Computed values

Co3CuIn4 (space group P3m1, trigonal) by DFT-LDA (remark: doubtful: it includes the strain energy of another functional's geometry) → ΔH_f 0.44 eV atom⁻¹
PtCo5Al6 (space group Cmmm, orthorhombic) by DFT (PBEsol) → wavenumber of the lowest-lying optical phonon at the Brillouin zone centre (negative if imaginary) 120.3 cm⁻¹
Rb5CuBiP (space group R3m, rhombohedral) by HSE06 hybrid DFT → computed band gap 0.93 eV
CoIrAg14 (space group Cmmm) by PET-OMat-S (machine-learned potential) (remark: without LO-TO splitting) → maximum zone-center phonon frequency (no LO-TO splitting) 179 cm⁻¹
Fe7Pd (space group I4/mmm, tetragonal) by N12 → ΔH_f 0.07 eV atom⁻¹
K2FeSe2 (space group Ibam, orthorhombic) by PET-OMat-S (machine-learned potential) → volume per atom 29.9 Å^3/atom
ordered Ta0.2Nb0.8N (space group R-3m, rhombohedral), external pressure of 3 GPa by MACE-MPA-0 (machine-learned potential) → volume per atom 10.9 Å^3/atom
PtNi7 (space group P-6m2, hexagonal), +2.4% isotropic strain within the (0001) plane by optB88-vdW → electronic DOS in a window of about ±0.2 eV centered on the Fermi energy 2.008 states/eV per atom, spin polarization near the Fermi level -80.87 %, largest atomic spin magnetic moment 0.676 μB
Co4NiVS8 (space group R3m) by r2SCAN meta-GGA (remark: doubtful: it includes the strain energy of another functional's geometry) → ΔH_f -0.63 eV atom⁻¹
ZrCoZn5 (space group P4/mmm, tetragonal) by r2SCAN meta-GGA → electronic DOS in a window of about ±0.2 eV centered on the Fermi energy 0.598 states/eV per atom
VCo2PdN (space group P4/mmm, tetragonal) by RPA@PBEsol (remark: doubtful: it includes the strain energy of another functional's geometry) → ΔH_f -0.22 eV atom⁻¹
CaMgCo4 (space group F-43m, cubic), +1.5% strain along the [001] axis, no transverse cell relaxation by N12 → electronic DOS in a window of about ±0.2 eV centered on the Fermi energy 1.371 states/eV per atom, spin polarization near the Fermi level -69.65 %, largest atomic spin magnetic moment 1.387 μB
Ca5Pb4Al (space group P4/mmm) by r2SCAN meta-GGA → volume per atom 28.9 Å^3/atom
Hg3WN4 (space group I-42m, tetragonal), under uniaxial strain of +2% in the [001] direction by r2SCAN meta-GGA → volume per atom 16.2 Å^3/atom
barium orthosilicate (Ba2SiO4) (space group P2_1/m, monoclinic), -3.6% isotropic strain within the (100) plane by DFT (PBEsol) → computed E_g^dir 4.667 eV
Y3Rh2Pt (space group P4/mmm, tetragonal) by r2SCAN meta-GGA → ΔH_f -1.03 eV atom⁻¹
TiNb2TaC4 (space group P2/m), +1.2% shear strain between [100] and [010] by r2SCAN meta-GGA → ⟨d_NN⟩ 2.206 angstrom, shortest Nb–neighbor distance in the first coordination shell 2.223 angstrom, maximum distance from Nb to its first-shell neighbors 2.247 angstrom
Zr3Ni4 (space group I4/mmm, tetragonal) by MACE-MPA-0 (machine-learned potential) → compression modulus 111 GPa
Cd2LaRh (space group Cmcm, orthorhombic), under uniaxial strain of +1% in the [010] direction by DFT (PBEsol) → electronic DOS in a window of about ±0.2 eV centered on the Fermi energy 0.551 states/eV per atom, E(ε) − E(0) 0.691 meV/atom, uniaxial stress (tension positive) 1.105 GPa
Ti4AlGeC2 (space group P-6m2, hexagonal) by PET-OMat-S (machine-learned potential) → compression modulus 143 GPa
Zr2MoGe2 (space group P4/mbm, tetragonal) by DFT (PBEsol) → computed band gap 0.00 eV
CrTiNbN3 (space group I4mm) by DFT (PBEsol) (remark: not the ground state) → wavenumber of the lowest-lying optical phonon at the Brillouin zone centre (negative if imaginary) 115.5 cm⁻¹
ilmenite-type ZnSnO3 (space group R-3) by GLLB-SC → computed E_g^dir 3.488 eV [measured: band gap = 3.7 eV (powder, optical absorption)]
Ga2SeSTe (space group Cc, monoclinic), +3% [010]/[001] shear strain by B1WC → computed band gap 2.74 eV
Ba2LaNbO6 (space group C2/m, monoclinic) by vdW-DF2 → computed E_g^dir 3.124 eV
MnCo3Pt2Ni2 (space group P-4m2, tetragonal) by DFT (PBEsol) → volume per atom 12.0 Å^3/atom
C4H6N4O3S2 (space group P-1, triclinic) by r2SCAN+D3(BJ) → m_e* 2.94 m_e
Cr2Rh3 (space group I4/mmm, tetragonal) by r2SCAN meta-GGA → net magnetic moment μ 1.07 μ_B/atom
LaPdAl (space group C2/m, monoclinic) by MACE-MPA-0 (machine-learned potential) → wavenumber of the lowest-lying optical phonon at the Brillouin zone centre (negative if imaginary) 57.90 cm⁻¹
AlB2-type niobium diboride by rev-vdW-DF2 → Debye temperature from elastic wave velocities 847.8 K [measured: Debye temperature = 701 K]
TiCu7 (space group Fm-3m) by optB86b-vdW → computed band gap 0.00 eV
Co4AgCu (space group Amm2) by BLYP → net magnetic moment μ 1.09 μ_B/atom